Simulation summary

[GGA-PBEsol] monoclinic MgV2O6 [C2/m], +1.6% equibiaxial strain in (001) (remark: doubtful: this method may have relaxed the cell to another structure than the given one; without LO-TO splitting): highest zone-center phonon frequency = 1000 cm-1; vs experiment: unstrained MgV2O6 (monoclinic brannerite-type, C2/m): highest zone-centre phonon 922 cm⁻¹ (powder, 300 K, Raman)
[GGA-PBEsol] orthorhombic SrMg2Se3 [Immm], at the lattice parameters of CaMg2Se3 (remark: without LO-TO splitting): highest zone-center phonon frequency = 264 cm-1
[GGA-PBEsol] rhombohedral In5NAs3Sb [R3m], at 0.5 GPa (remark: without LO-TO splitting): highest zone-center phonon frequency = 497 cm-1
[GGA-PBEsol] Cd2Mn3SSe4 [R3m], on the lattice of Cd2Zn3SSe4 (remark: without LO-TO splitting): highest zone-center phonon frequency = 324 cm-1
[GGA-PBEsol] Ga5N3As2 [R3m] (remark: without LO-TO splitting): highest zone-center phonon frequency = 624 cm-1
[DFT-LDA] spinel TiS2 (remark: without LO-TO splitting): highest zone-center phonon frequency = 393 cm-1
[r2SCAN meta-GGA] trigonal KMgPCl6 [P312] (remark: without LO-TO splitting): highest zone-center phonon frequency = 366 cm-1
[HSE06 hybrid DFT] rhombohedral Cd3HgSe4 [R3m] (remark: without LO-TO splitting): highest zone-center phonon frequency = 194 cm-1